H2SO4 (C2/c): theory against experiment

Volume: calculated: r2SCAN meta-GGA 11.11 Å³/atom; DFT-LDA 9.702 Å³/atom; PET-OMAD-S+D3(BJ) (machine-learned potential) 10.65 Å³/atom; HSE06+D3(BJ) 10.97 Å³/atom; r2SCAN+D4 10.6 Å³/atom; r2SCAN+rVV10 10.37 Å³/atom; rVV10 10.82 Å³/atom | lab: 11.15 Å³/atom (diffraction)